{"formula": "CsBF4", "sg": "P63mc", "expt.": "CsBF4 (Pnma): formation enthalpy -1888 kJ/mol (298.15 K, National Bureau of Standards critical evaluation of thermochemical measurements)", "xc": "HSE06 hybrid DFT", "heat of formation [eV per atom]": -3.14}
{"formula": "CaV2O4", "sg": "P21/c", "xc": "r2SCAN+U", "heat of formation [eV per atom]": -2.81}
{"formula": "BaOs4Sb12 skutterudite", "xc": "r2SCAN meta-GGA", "heat of formation [eV per atom]": -0.23}
{"formula": "WS4", "sg": "Cm", "case": "no spin", "xc": "r2SCAN+rVV10", "heat of formation [eV per atom]": -0.50}
{"formula": "LiFeCr2O8", "sg": "P-4", "xc": "r2SCAN+U", "heat of formation [eV per atom]": -1.71}
{"formula": "YW3B2", "sg": "P6/mmm", "xc": "GGA-PBE", "heat of formation [eV per atom]": -0.04}
{"formula": "SrZn2N2", "sg": "P-3m1", "xc": "HSEsol", "heat of formation [eV per atom]": -0.39}
{"formula": "Cs3Ni2F7", "sg": "Cmmm", "xc": "r2SCAN+U", "heat of formation [eV per atom]": -2.60}
{"formula": "Ba3(BO3)2", "sg": "Cmc2_1", "xc": "r2SCAN meta-GGA", "heat of formation [eV per atom]": -2.91}
{"formula": "LiGdO2", "sg": "P2_1/c", "xc": "HSE06 hybrid DFT", "heat of formation [eV per atom]": -2.92}
{"formula": "CsMnSb2", "sg": "I4/mmm", "xc": "r2SCAN+rVV10", "heat of formation [eV per atom]": -0.38}
{"formula": "BaIr6P2", "sg": "P4/mmm", "xc": "r2SCAN meta-GGA", "heat of formation [eV per atom]": -0.48}
{"formula": "CrN", "sg": "P6_3mc", "expt.": "CrN (Fm-3m): formation enthalpy -117 kJ/mol (298 K)", "xc": "GGA-PBE", "heat of formation [eV per atom]": -0.51}
{"formula": "alpha-Cu3V2O8", "sg": "P-1", "xc": "r2SCAN meta-GGA", "heat of formation [eV per atom]": -1.71}
{"formula": "BaRh2P4", "sg": "I4/mmm", "xc": "r2SCAN meta-GGA", "heat of formation [eV per atom]": -0.88}
{"formula": "LaNbF8", "sg": "Cccm", "xc": "r2SCAN meta-GGA", "heat of formation [eV per atom]": -3.75}
{"formula": "Cd2SeS", "sg": "P3m1", "xc": "HSE06 hybrid DFT", "heat of formation [eV per atom]": -0.76}
{"formula": "AgVF7", "sg": "Imma", "xc": "r2SCAN+U", "heat of formation [eV per atom]": -2.29}
{"formula": "AgPdCrF6", "sg": "P2/m", "xc": "r2SCAN+U", "heat of formation [eV per atom]": -2.03}
{"formula": "BaHgGe2Se6", "sg": "P1", "xc": "r2SCAN+rVV10", "heat of formation [eV per atom]": -0.76}
{"formula": "Cs2CaCoO4", "sg": "P2_1/m", "xc": "r2SCAN+U", "heat of formation [eV per atom]": -1.85}
{"formula": "Cs3Au3As2", "sg": "Cmce", "xc": "r2SCAN meta-GGA", "heat of formation [eV per atom]": -0.61}
{"formula": "ScSeBr", "sg": "R3m", "xc": "r2SCAN+rVV10", "heat of formation [eV per atom]": -1.92}
{"formula": "ScNbOs2", "sg": "Fm-3m", "xc": "r2SCAN meta-GGA", "heat of formation [eV per atom]": -0.52}
{"formula": "Cs2KRhBr6", "sg": "P21/c", "xc": "GGA-PBE", "heat of formation [eV per atom]": -1.25}
{"formula": "K3OsN3", "sg": "Cmcm", "xc": "r2SCAN meta-GGA", "heat of formation [eV per atom]": -0.29}
{"formula": "AlNbSe4I4", "sg": "P-1", "xc": "r2SCAN+rVV10", "heat of formation [eV per atom]": -0.60}
{"formula": "NaFe5O8", "sg": "F-43m", "xc": "r2SCAN+U", "heat of formation [eV per atom]": -1.66}
{"formula": "Hf2BF2", "sg": "R-3m", "case": "spin-paired calculation", "xc": "r2SCAN+rVV10", "heat of formation [eV per atom]": -2.26}
{"formula": "ReCl4", "sg": "C2", "xc": "r2SCAN+rVV10", "heat of formation [eV per atom]": -0.88}
{"formula": "Th2Ni3P4", "sg": "P-4m2", "xc": "r2SCAN meta-GGA", "heat of formation [eV per atom]": -1.11}
{"formula": "Ba3Ti2Tc2O11", "sg": "Cmm2", "xc": "r2SCAN+U", "heat of formation [eV per atom]": -2.86}